YGaF6 (Fm-3m) / DFT-HSE06 / volume 16.8 Å3/atom
Al₂As₃Ga₂Sb (#5) / GFN1-xTB (tight binding) / volume 23.9 Å3/atom
GaAlPSb (Pmc21) / HISS+SOC / volume 24.1 Å3/atom
CuHfZr₂ (#123) / r2SCAN+SOC / volume 20.0 Å3/atom
CrB-type SrSi (Cmcm) / DFT (LDA) / volume 26.0 Å3/atom [experiment: volume 27.64 Å³/atom (diffraction)]
N₃Sc₂Ti (#139) / DFT-PBEsol / volume 10.4 Å3/atom
Ta2CrRh9 (P-3m1) / BEEF-vdW / volume 14.6 Å3/atom
wolframite-type MgWO4 (P2/c), +2% biaxial strain in the (001) plane / SCAN+rVV10 / volume 11.1 Å3/atom [experiment: unstrained MgWO4 (P2/c): volume 10.98 Å³/atom (diffraction)]
AuIn₃P₄ (#121) / PET-OMAD-S (machine-learned potential) / volume 24.2 Å3/atom
MnTa₂V₃ (#166) / r2SCAN+rVV10 / volume 14.3 Å3/atom
ScIn2AlN4 (Pmm2) / DFT-r2SCAN / volume 11.3 Å3/atom
AlBiO₄ (#65) / DFT-PBEsol / volume 11.3 Å3/atom
PtTiZr₂ (#40) / DFT-HSE06 / volume 18.6 Å3/atom
AlAs₂In₃P₂ (#38), uniaxial strain ∥ [001]: +0.5% / DFT-PBEsol / volume 25.4 Å3/atom
rock-salt OSr / r2SCAN+SOC / volume 17.2 Å3/atom [experiment: volume 17.18 Å³/atom (diffraction)]
AlBaPdSi₂ (#119) / DFT (LDA) / volume 19.2 Å3/atom
LaMgNi₂P₂ (#164), under biaxial strain of -1% in the (112̄0) plane / MACE-MPA-0 (machine-learned potential) / volume 16.3 Å3/atom
Sr3CaO8 (P2) / DFT-PBEsol / volume 14.1 Å3/atom
C₂HfZr (#123) / PET-OMAD-S (machine-learned potential) / volume 12.5 Å3/atom
Ba₂H₂Se (#164), at 4 GPa / mBEEF / volume 25.2 Å3/atom
Si7Ge9 (P3m1), +0.8% uniaxial strain along [0001] / Tersoff (force field) / volume 21.5 Å3/atom
In₄Pt (#221) / DFT (LDA) / volume 27.0 Å3/atom
AgPdPt₃ (#15) / DFT-HSE06 / volume 15.4 Å3/atom
CdCuHf (#129) / DFT-r2SCAN / volume 18.6 Å3/atom